{"compound": "In5P3As2", "space_group": "Imm2, no. 44", "method": "HSE", "computed band-gap energy [eV]": 0.96, "expt.": "In5P3As2 (alloy, F-43m): band gap 0.93 eV (film, 4 K, photoluminescence)"}
{"compound": "CoCr2SnO6", "space_group": "R3, no. 146", "method": "TASK", "computed band-gap energy [eV]": 0.70}
{"compound": "BaMg2P2", "space_group": "P-3m1, no. 164", "method": "HSE", "computed band-gap energy [eV]": 1.79}
{"compound": "CaP", "space_group": "P-62m, no. 189", "method": "r2SCAN+D4", "computed band-gap energy [eV]": 0.61}
{"compound": "SrVO2", "space_group": "C2/m", "method": "PBEsol+DMFT", "computed band-gap energy [eV]": 2.63}
{"compound": "stannite Cu2HgSiTe4", "space_group": "I-42m, no. 121", "method": "OFR2", "remark": "doubtful: the gap is so narrow that the bands may be crossed or inverted", "computed band-gap energy [eV]": 0.13}
{"compound": "SnHg2ZnTe4", "space_group": "P-4m2, no. 115", "method": "DFT-LDA", "computed band-gap energy [eV]": 0.00}
{"compound": "TlHfS2Cl", "space_group": "P21/m, no. 11", "method": "r²SCAN", "computed band-gap energy [eV]": 1.73}